[r2SCAN] Cu₄PdSr (P6̄m2, #187): mean atomic volume = 16.3 Å³/atom
[PBEsol] Rh₂FeHf₃ (P4/mmm, #123): mean atomic volume = 16.2 Å³/atom
[PBEsol] perovskite KNiF3 (Pm-3m), -1.5% biaxial strain in the (001) plane: mean atomic volume = 12.3 Å³/atom
[r²SCAN+D3(BJ)] C₆H₂Cl₂O₄ (P2₁/c, #14), biaxial ε_∥ = -1%, (001) plane: mean atomic volume = 12.1 Å³/atom; vs expt.: unstrained C6H2Cl2O4 (P21/c): volume = 12.31 Å³/atom (100 K, diffraction)
[PBEsol] Al₂V₃HfC₂ (P3m1, #156): mean atomic volume = 12.9 Å³/atom
[r2SCAN] Ni₄Co₃Hf₂ (C2/m, #12), biaxial ε_∥ = -2.4%, (010) plane: mean atomic volume = 12.2 Å³/atom
[HSEsol] GaNi₂Ti (P4/mmm, #123): mean atomic volume = 12.4 Å³/atom; vs expt.: GaNi2Ti (Fm-3m): volume = 12.71 Å³/atom (diffraction)
[MACE-MPA-0 (machine-learned potential)] PdTiGe (Pnma, #62), +1% uniaxial strain parallel to [001]: mean atomic volume = 15.8 Å³/atom; vs expt.: unstrained PdTiGe (P-62m): volume = 15.52 Å³/atom (293 K, diffraction)
[r2SCAN] Nb₅TaC₆ (R32, #155), biaxial ε_∥ = -1%, (0001) plane: mean atomic volume = 12.9 Å³/atom
[r²SCAN+rVV10] ZrTiSe2Te2 (P-3m1): mean atomic volume = 26.8 Å³/atom
[r2SCAN] GeSe2 (I-42d): mean atomic volume = 28.2 Å³/atom
[r2SCAN] VCu₂NaS₄ (P4̄2m, #111), +1.2% uniaxial strain parallel to [110]: mean atomic volume = 24.7 Å³/atom
[r2SCAN] TiIrScSi₂ (C2/m, #12): mean atomic volume = 16.0 Å³/atom
[WC] Sc4GeTe3 (Pm-3m): mean atomic volume = 23.8 Å³/atom
[SevenNet-l3i5 (machine-learned potential)] LuPO₄ (P4/nbm, #125): mean atomic volume = 10.5 Å³/atom; vs expt.: LuPO4 (I41/amd): volume = 11.45 Å³/atom (diffraction)
[r2SCAN] Co₃VSe₆ (R3̄, #148): mean atomic volume = 17.9 Å³/atom
[r²SCAN+D3(BJ)-ATM] C₈H₂₀Cl₄Se₂Sn (P2₁/c, #14), P = 0.5 GPa: mean atomic volume = 11.3 Å³/atom; vs expt.: C8H20Cl4Se2Sn (P21/c) at ambient pressure: volume = 11.92 Å³/atom (120 K, diffraction)
[PBEsol] Al₄Ni₂CoPt (Amm2, #38): mean atomic volume = 12.3 Å³/atom
[MACE-MPA-0 (machine-learned potential)] Al₂MnGe (P6₃/mmc, #194): mean atomic volume = 14.4 Å³/atom
[TM] NbNi (Pmma), +2.4% uniaxial strain along [001]: mean atomic volume = 14.0 Å³/atom
[PET-OMat-S (machine-learned potential)] SnCu₂Sb (P6̄m2, #187): mean atomic volume = 19.5 Å³/atom
[PBEsol] Sr2NCl (Fd-3m): mean atomic volume = 22.3 Å³/atom; vs expt.: Sr2NCl (R-3m): volume = 22.81 Å³/atom (diffraction)
[HSE06+D3] dehydroxylated pyrophyllite (Al₂Si₄O₁₁): mean atomic volume = 13.1 Å³/atom; vs expt.: volume = 13.06 Å³/atom (diffraction)
[HSE06] ZnRhSi2 (P4/nmm), +3% uniaxial strain along [010]: mean atomic volume = 14.5 Å³/atom